compound & symmetry & system & functional & remark & result & experiment \\
\hline
Ga3Al3NAs5 & Pm & - & PET-MAD-S 1.6 (machine-learned potential) & - & volume 20.3 Å³ per atom & - \\
AlScLa$_2$O$_6$ & I4/m & +2% (001) biaxial strain & GGA-PBE & doubtful & hole mass (harmonic mean over directions) 3.293 m_e & - \\
Pb$_2$Cs$_2$Cl$_3$I$_3$ & P-4m2 & - & GGA-PBE & - & lowest optical phonon at the zone centre (negative if imaginary) -84.64 cm⁻¹; mean electronic relative permittivity 4.537; long-wavelength refractive index (mean over directions) 2.130 & - \\
ordered In$_{0.5}$Al$_{0.5}$N & P3m1 & -0.5% (0001) biaxial strain & GGA-PBEsol & - & lowest optical phonon at the zone centre (negative if imaginary) 140.9 cm⁻¹ & - \\
NaNF$_6$ & Fm-3m & - & GGA-PBE & - & mean electron effective mass 1.49 electron masses & - \\
Fe$_2$BiScO$_6$ & R3 & FM & r2SCAN+rVV10 & - & net magnetic moment 1.00 μB per atom & - \\
ordered Cd$_{0.5}$Hg$_{0.5}$Se & R3m & - & Stillinger-Weber (force field) & - & volume 27.9 Å³ per atom & - \\
ZnMg$_5$O$_6$ & C2/m & +4.5% shear, axes [001] and [010] & PBEsol+U & - & mean electron effective mass 0.33 electron masses & - \\
2H-MoTe$_2$ & - & -1% axial strain in the [11-20] direction & rev-vdW-DF2 & - & lowest optical phonon at the zone centre (negative if imaginary) 24.26 cm⁻¹ & - \\
Ta$_2$PdS$_2$Se$_4$ & C2/m & - & PBE+D3(BJ) & - & shortest distance from Ta to its first shell of neighbours 2.477 Å; longest distance from Ta to its first shell of neighbours 2.734 Å & - \\
AuLa & Cmcm & +4.5% shear, axes [100] and [001] & r²SCAN & - & mean distance to the nearest neighbour 3.105 Å; shortest distance from Au to its first shell of neighbours 3.105 Å; longest distance from Au to its first shell of neighbours 3.246 Å & - \\
PtCoSSe & P-6m2 & - & GGA-PBEsol & not the ground state & density of states within about 0.4 eV of the Fermi level 0.862 states/eV per atom; largest spin moment on one atom 0.001 μB & - \\
VCoO$_4$ & Cmmm & - & GGA-PBE & - & density of states within about 0.2 eV of the Fermi level 0.491 states/eV per atom & - \\
B8 FeO & P6$_3$/mmc & - & GGA-PBE & not the ground state & density of states within about 0.2 eV of the Fermi level 0.627 states/eV per atom; mean Fermi velocity 1.603 10⁵ m/s; spin polarisation near the Fermi level -78.90 %; largest spin moment on one atom 3.575 μB & FeO (Fm-3m): ordered moment = 4.03 μB (for Fe, for the composition Fe₀.₉₉O, at 8 K, by neutron diffraction, on a powder) \\
Al$_2$NiTi & Fm-3m & at 4.5 gigapascals & LDA (VWN) & doubtful & largest spin moment on one atom 0.000 μB & - \\
Ti$_2$ScKO$_6$ & Pmm2 & - & GGA-PBE & doubtful: it includes the strain energy of another functional's geometry & formation energy -2.94 eV per atom & - \\
MgTaNbO6 & P-421m & -3% biaxial strain in the (100) plane & SevenNet-l3i5+D3(BJ) (machine-learned potential) & - & energy relative to the unstrained cell 15.79 meV/atom; mean in-plane stress, positive in tension -7.240 GPa & - \\
MoWSe$_3$Te & P3m1 & +0.8% (0001) biaxial strain & HSE06@PBE & - & calculated smallest direct gap 1.430 eV & - \\
VS$_2$ & - & ultrathin sheet, uniaxially strained by -0.75% along a shortest lattice vector & GGA-PBE & - & net magnetic moment 0.31 μB per atom & - \\
rock-salt NaF & Fm-3m & +1.5% shear, axes [001] and [110] & MACE-MPA-0 (machine-learned potential) & - & energy relative to the unstrained cell 0.261 meV/atom; shear stress 0.415 GPa & - \\
PI$_3$ & R-3 & at 8 gigapascals & GLLB-SC & - & mean electron effective mass 0.29 electron masses & - \\
CaHfO2S & P4/mmm & at 6 GPa & GW (G₀W₀@PBE) & - & calculated smallest direct gap 4.228 eV & - \\
GaAl4P5 & R3m & +2% biaxial strain in the (0001) plane & GGA-PBEsol & - & mean electron effective mass 0.34 electron masses & - \\
antifluorite Mg$_2$Si & - & - & GLLB-SC & - & calculated band gap 0.64 eV & band gap = 0.78 eV (antifluorite, indirect, extrapolated to 0 K, electrical measurements) \\
VBaN$_2$O$_8$ & C2/m & - & PBE+U & - & volume 12.2 Å³ per atom & - \\
InY$_4$N$_5$ & R-3m & - & GGA-PBEsol & - & elastic constant C13 90.57 GPa; elastic constant C33 322.1 GPa; elastic constant C44 95.87 GPa; Poisson's ratio (Hill average) 0.243; longitudinal speed of sound in a polycrystal 6.983 km/s; transverse speed of sound in a polycrystal 4.071 km/s & - \\
Sn2ZrTiO6 & Fm-3m & - & GGA-PBE & - & volume 13.3 Å³ per atom & - \\
ordered Hg$_{0.5}$Zn$_{0.5}$S & P3m1 & fixed HgZnSe$_2$ cell & GGA-PBE & without LO-TO splitting & highest zone-center phonon frequency 247 cm⁻¹ & - \\
Ni$_2$LaP$_2$ & I4/mmm & - & GGA-PBEsol & - & volume 14.9 Å³ per atom & volume = 15.47 Å³/atom (diffraction) \\
HfSi$_3$O$_8$ & Cmmm & - & GGA-PBE & - & mean electron effective mass 0.71 electron masses & - \\
TaHfN$_2$ & P-6m2 & at 6 gigapascals & SevenNet-0 (machine-learned potential) & without LO-TO splitting & highest zone-center phonon frequency 658 cm⁻¹ & - \\
CrZrN$_2$ & R-3m & at 6 gigapascals & PET-OMat-S (machine-learned potential) & - & volume 10.1 Å³ per atom & - \\